Calculated properties

Calculations on tetragonal SnGe$_{2}$Si (I$\bar{4}$2d) with HSE06 hybrid DFT yield a calculated E$_{g}$^dir of 1.06 eV and a calculated fundamental gap including spin–orbit effects of 0.87 eV.
Calculations on cubic La$_{3}$NTe$_{3}$ (I4$_{1}$32) with r2SCAN meta-GGA yield a calculated E$_{g}$^dir of 0.41 eV.
With HSE06 hybrid DFT, we obtain for MgZnGeSeBrCl3 (P3m1) a calculated E$_{g}$^dir of 3.22 eV and a calculated fundamental gap including spin–orbit effects of 2.87 eV.
With HSE06 hybrid DFT, we obtain for cubic Ge$_{3}$As$_{4}$ (P$\bar{4}$3m) a calculated E$_{g}$^dir of 0.72 eV, a calculated fundamental gap including spin–orbit effects of 0.62 eV, a ρ$_{calc}$ of 5.27 g/cm^3 and a formation energy with respect to competing phases of 64 meV/atom.
Calculations on tetragonal PbO (I4$_{1}$/a) with HSE06 hybrid DFT yield a calculated E$_{g}$^dir of 3.54 eV, a ρ$_{calc}$ of 7.24 g/cm^3 and a formation energy with respect to competing phases of 36 meV/atom. As measured, PbO (P4/nmm) has a smallest direct gap of 2.84 eV (300 K, optical absorption). As measured, PbO (phase not stated) has a density of 9.5 g/cm³ (given as specific gravity).
Calculations on monoclinic Ca$_{5}$Ge$_{3}$O$_{11}$ (C2/m) with HSE06 hybrid DFT yield a calculated E$_{g}$^dir of 5.19 eV, a calculated fundamental gap including spin–orbit effects of 5.19 eV, a ρ$_{calc}$ of 3.76 g/cm^3 and a formation energy with respect to competing phases of 17 meV/atom.
With HSE06 hybrid DFT, we obtain for monoclinic Ca$_{10}$As$_{2}$S$_{7}$ (C2/m) a calculated E$_{g}$^dir of 0.86 eV and a calculated fundamental gap including spin–orbit effects of 0.79 eV.
Calculations on SmP3O9 (C2221) with HSE06 hybrid DFT (remark: 4f levels left out) yield a calculated E$_{g}$^dir of 7.58 eV.
With HSE06 hybrid DFT, we obtain for Sr2ZnS3 (Pnma) a calculated E$_{g}$^dir of 3.38 eV, a calculated fundamental gap including spin–orbit effects of 3.36 eV, a ρ$_{calc}$ of 3.93 g/cm^3 and a formation energy with respect to competing phases of 43 meV/atom.
Calculations on Ba2PbGe2O7 (P-1) with HSE06 hybrid DFT yield a calculated E$_{g}$^dir of 4.77 eV.
With r2SCAN meta-GGA, we obtain for rutile SnO$_{2}$ (P4$_{2}$/mnm) a calculated E$_{g}$^dir of 1.77 eV. As measured, it has a band gap of 3.5 eV (rutile).
With HSE06 hybrid DFT, we obtain for tetragonal ZnO (I4/m) a calculated E$_{g}$^dir of 2.80 eV, a ρ$_{calc}$ of 4.77 g/cm^3 and a formation energy with respect to competing phases of 94 meV/atom. Experiment gives ZnO (P63mc) a band gap of 3.2 eV (bulk). Experiment gives ZnO (zincite, P63mc) a density of 5.606 g/cm³.
With HSE06 hybrid DFT, we obtain for tetragonal ZnGeN$_{2}$ (P$\bar{4}$m2) a calculated E$_{g}$^dir of 2.51 eV, a calculated fundamental gap including spin–orbit effects of 2.51 eV, a ρ$_{calc}$ of 6.11 g/cm^3 and a formation energy with respect to competing phases of 55 meV/atom. Experiment gives ZnGeN2 (Pna21) a band gap of 3.2 eV and a band gap of 3.3 eV (approximate value).
With r²SCANh, we obtain for monoclinic RbGaH$_{3}$ (P2$_{1}$/c) a calculated E$_{g}$^dir of 4.66 eV, a ρ$_{calc}$ of 2.81 g/cm^3 and a formation energy with respect to competing phases of 12 meV/atom.
Calculations on orthorhombic MgInSbTe (I2$_{1}$2$_{1}$2$_{1}$) with HSE06 hybrid DFT yield a calculated E$_{g}$^dir of 1.60 eV and a calculated fundamental gap including spin–orbit effects of 1.39 eV.
With HSE06 hybrid DFT, we obtain for orthorhombic In$_{2}$Cr$_{3}$O$_{12}$ (Pbcn) a calculated E$_{g}$^dir of 3.88 eV.
Calculations on monoclinic Os$_{3}$As$_{2}$S$_{4}$ (P2$_{1}$) with HSE06 hybrid DFT yield a calculated E$_{g}$^dir of 1.08 eV and a calculated fundamental gap including spin–orbit effects of 0.88 eV.
Calculations on rhombohedral NaLa$_{3}$O$_{5}$ (R$\bar{3}$m) with r2SCAN meta-GGA yield a calculated E$_{g}$^dir of 4.21 eV.
Calculations on orthorhombic SrLa$_{2}$UO$_{7}$ (Cmcm) with PBE0 yield a calculated E$_{g}$^dir of 3.88 eV, a ρ$_{calc}$ of 6.60 g/cm^3 and a formation energy with respect to competing phases of 45 meV/atom.
With r2SCAN meta-GGA, we obtain for cubic CsUO$_{3}$ (Pm$\bar{3}$m) a calculated E$_{g}$^dir of 1.61 eV.
With HSE06 hybrid DFT, we obtain for K2Ra2BaO4 (R-3m) a calculated E$_{g}$^dir of 3.68 eV and a calculated fundamental gap including spin–orbit effects of 3.27 eV.
With HSE06 hybrid DFT, we obtain for orthorhombic SnGe$_{3}$O$_{8}$ (Immm) a calculated E$_{g}$^dir of 3.28 eV.
With r²SCANh, we obtain for monoclinic YCuO$_{2}$ (P2$_{1}$/m) a calculated E$_{g}$^dir of 2.63 eV, a ρ$_{calc}$ of 4.96 g/cm^3 and a formation energy with respect to competing phases of 39 meV/atom.
Calculations on tetragonal Ca$_{4}$ZnO$_{5}$ (I4) with HSE06 hybrid DFT yield a calculated E$_{g}$^dir of 4.92 eV, a ρ$_{calc}$ of 3.89 g/cm^3 and a formation energy with respect to competing phases of 64 meV/atom.